1. Eu6Zn23Sb (space group Fm-3m): PBE+U cell length a 13.41 Å
2. Mn$_{5}$NiO$_{8}$ (space group R$\bar{3}$m): DFT-PBE (remark: not the ground state; doubtful: the run may have ended in a false, metastable or unconverged electronic or spin state) average DOS within approximately ±0.4 eV of the Fermi level 0.758 states/eV per atom, DOS spin polarization near E$_{F}$ 28.10 %, maximum spin magnetic moment on a single atom 4.202 μB
3. Ti$_{3}$VAl$_{2}$C$_{2}$ (space group P3m1): DFT-PBEsol average DOS within approximately ±0.2 eV of the Fermi level 0.418 states/eV per atom
4. Ga$_{7}$Sb$_{6}$As (space group R3m): PET-OMAD-S (machine-learned potential) frequency of the lowest Γ-point optical mode (negative values denote imaginary frequencies) 24.97 cm-1
5. AuCu5Sn6 (space group P-3m1), -1.5% uniaxial strain along [0001]: DFT-PBEsol V/N 18.8 Å^3/atom
6. fcc Sb (space group Fm-3m): DFT (r2SCAN) average DOS within approximately ±0.2 eV of the Fermi level 0.681 states/eV per atom, mean Fermi velocity ⟨v$_{F}$⟩ 14.18 10⁵ m/s
7. baddeleyite-type TaNO, -3.6% [001] uniaxial strain: CHGNet 0.3.0 (machine-learned potential) frequency of the lowest Γ-point optical mode (negative values denote imaginary frequencies) 88.75 cm-1
8. V6AlSb (space group Pm-3): DFT-PBE average DOS within approximately ±0.2 eV of the Fermi level 1.526 states/eV per atom
9. TiPtSiGe (space group Pmc2$_{1}$), (001) biaxial strain, ε = +3%: DFT-PBE average DOS within approximately ±0.2 eV of the Fermi level 0.581 states/eV per atom, E$_{strained}$ − E$_{unstrained}$ 11.87 meV atom⁻¹, mean in-plane stress σ$_{∥}$ (positive = tensile) 3.962 GPa
10. titania (space group P3$_{2}$21), (0001) in-plane biaxial strain of +1.6%, no out-of-plane cell relaxation: PW91 (remark: without LO-TO splitting) highest-frequency Γ mode without LO–TO splitting 934 cm-1; vs expt.: unstrained TiO2 (rutile, P42/mnm): highest zone-centre phonon 826 cm⁻¹ (Raman)
11. distrontium rhodate (space group I4/mmm), external pressure of 10 GPa: DFT-PBEsol V/N 12.6 Å^3/atom
12. LaKO2 (space group R-3m), at 10 GPa: HSE06+D3(BJ) computed direct band gap 3.063 eV
13. indium(III) nitride: DFT-PBE G$_{VRH}$ 52.90 GPa, modulus of elasticity (Hill average) 138.5 GPa, elastic stiffness coefficient c$_{11}$ 199.3 GPa, elastic stiffness coefficient c$_{12}$ 92.86 GPa, elastic stiffness coefficient c$_{13}$ 75.46 GPa, elastic stiffness coefficient c$_{33}$ 205.4 GPa; vs expt.: C12 104 GPa (298 K); InN (P63mc): C11 225 GPa (film, grazing-incidence inelastic x-ray scattering), C13 108 GPa (film, grazing-incidence inelastic x-ray scattering), C33 265 GPa (film, grazing-incidence inelastic x-ray scattering)
14. GaBP$_{2}$ (space group P3m1), (0001) in-plane biaxial strain of +1.6%, no out-of-plane cell relaxation: HSE06@PBE computed direct band gap 1.687 eV
15. TaVN$_{2}$ (space group P4/mmm): MACE-MPA-0 (machine-learned potential) (remark: not the ground state) V/N 9.8 Å^3/atom
16. lead(II) selenide (space group Pm$\bar{3}$m): LAK (remark: doubtful: it includes the strain energy of another functional's geometry) E$_{f}$ -0.35 eV per atom; vs expt.: PbSe (clausthalite, Fm-3m): formation enthalpy -100 kJ/mol (298.15 K)